MnRuGe in No. 194 by GGA-PBEsol → average DOS within approximately ±0.2 eV of the Fermi level 0.571 states/eV per atom, spin polarisation in the vicinity of the Fermi level 10.35 %, maximum spin magnetic moment on a single atom 2.599 Bohr magnetons, MCA energy (positive for easy-axis anisotropy) -0.049 meV atom⁻¹, volumetric magnetocrystalline anisotropy K_mc (positive for easy axis, negative for easy plane) -0.600 MJ/m³, element-resolved orbital moment for the most magnetic element 0.017 Bohr magnetons
Hf2TiSe6 in C2/m by r2SCAN+rVV10 (remark: doubtful: it includes the strain energy of another functional's geometry) → formation energy from the elements -1.46 eV/atom
tantalum pentoxide in No. 12, at 6 GPa by GGA-PBEsol → cell volume per atom 13.1 Å3/atom; vs observed: Ta2O5 (Pmmm) at ambient pressure: volume 12.73 Å³/atom (diffraction)
CaCuBi in No. 129 by GGA-PBEsol → c33 81.75 GPa, c44 19.64 GPa, isotropic Poisson ratio (VRH) 0.293, polycrystalline longitudinal sound velocity 3.345 km/s, isotropic aggregate V_S 1.809 km/s, θ_D from the mean sound velocity 209.5 K